Computed values

We ran HSE06 on triclinic La2Y2Hf3O12 (P-1, triclinic) and found that its V/N is 13.9 Å³ per atom.
When monoclinic Cs2BiVO6 (P21/m, monoclinic) is calculated with r²SCAN, the V/N is 21.7 Å³ per atom.
When Sc3AlO (Pm-3m) is calculated with r²SCAN, the V/N is 16.8 Å³ per atom.
We ran r²SCAN on orthorhombic AgGe2P3 (Cmc21, orthorhombic) and found that its V/N is 21.2 Å³ per atom.
In the lab, TeO2 (P41212) shows a volume of 14.66 Å³/atom (diffraction). We ran r2SCAN+rVV10 on orthorhombic TeO2 (Cmc21, orthorhombic) and found that its V/N is 15.0 Å³ per atom.
When rhombohedral Na2NiBeGa4As3 (R3m, rhombohedral) is calculated with r²SCAN, the V/N is 19.1 Å³ per atom.
When orthorhombic TlNbSe3 (Cmc21, orthorhombic) is calculated with r2SCAN+rVV10, the V/N is 25.5 Å³ per atom.
When KIn3S5 (R32) is calculated with r2SCAN+rVV10, the V/N is 27.4 Å³ per atom.
When orthorhombic Rb2ZrAs2 (Ibam, orthorhombic) is calculated with r2SCAN+rVV10, the V/N is 36.4 Å³ per atom.
When orthorhombic YCuO3 (Pnma, orthorhombic) is calculated with r2SCAN+U, the V/N is 10.8 Å³ per atom.
We ran r²SCAN on tetragonal ordered Cu2Cd0.5Zn0.5O4 (I-4m2, tetragonal) and found that its V/N is 11.8 Å³ per atom.
In the lab, CrB2 (P6/mmm) shows a volume of 7.82 Å³/atom (diffraction). When AlB2-type CrB2 (P6/mmm, hexagonal) is calculated with r²SCAN, the V/N is 7.8 Å³ per atom.
We ran r²SCAN on tetragonal CuHgZnGaTe4 (I-4, tetragonal) and found that its V/N is 29.5 Å³ per atom.
When trigonal ScMgZr2Tc8 (P3m1, trigonal) is calculated with r²SCAN, the V/N is 16.7 Å³ per atom.
We ran r²SCAN on trigonal SrY5P2S4 (P-3m1, trigonal) and found that its V/N is 22.7 Å³ per atom.
We ran r²SCAN on monoclinic Li8ZrW6N12 (C2/m, monoclinic) and found that its V/N is 9.2 Å³ per atom.
When monoclinic MgSnVO3F3 (P21/c, monoclinic) is calculated with r²SCAN, the V/N is 11.4 Å³ per atom.
When cubic Ni6GeO8 (Fm-3m, cubic) is calculated with r2SCAN+U+rVV10, the V/N is 9.6 Å³ per atom.
When orthorhombic BaTiWO6 (Pmc21, orthorhombic) is calculated with r2SCAN+rVV10, the V/N is 13.1 Å³ per atom.
When MgO2 (Pa-3) is calculated with r2SCAN+U, the V/N is 9.4 Å³ per atom.
We ran r²SCAN on V4CrC4 (I4/m) and found that its V/N is 9.9 Å³ per atom.
We ran r²SCAN on tetragonal ThSiC2 (I-42d, tetragonal) and found that its V/N is 14.0 Å³ per atom.
We ran r2SCAN+rVV10 on rhombohedral LiInGaGeAs (R3m, rhombohedral) and found that its V/N is 21.5 Å³ per atom.
When tetragonal HoCuAsO (P4/nmm, tetragonal) is calculated with r²SCAN, the V/N is 16.0 Å³ per atom.
When triclinic BaPbHf2(BO3)4 (P-1, triclinic) is calculated with r²SCAN, the V/N is 12.7 Å³ per atom.
We ran r²SCAN on Be2GeSiP4 (Pc) and found that its V/N is 17.1 Å³ per atom.
Experiment gives ErSi (Cmcm) a volume of 20.49 Å³/atom (diffraction). When orthorhombic ErSi (Pnma, orthorhombic) is calculated with r²SCAN, the V/N is 20.8 Å³ per atom.
When orthorhombic Ca3Al2Sb4 (Pnnm, orthorhombic) is calculated with r²SCAN, the V/N is 29.3 Å³ per atom.
Experiment gives Mo2P2O11 (Pnma) a volume of 13.79 Å³/atom (diffraction). When monoclinic Mo2P2O11 (Cm, monoclinic) is calculated with r2SCAN+U, the V/N is 13.4 Å³ per atom.
We ran r²SCAN on CuBe3AlO5 (P63mc) and found that its V/N is 8.0 Å³ per atom.
We ran LDA on tetragonal ordered Ga0.5Al0.5Bi (I-42d, tetragonal) and found that its V/N is 30.9 Å³ per atom.
We ran r²SCAN on monoclinic MgSiBP3 (Cc, monoclinic) and found that its V/N is 17.3 Å³ per atom.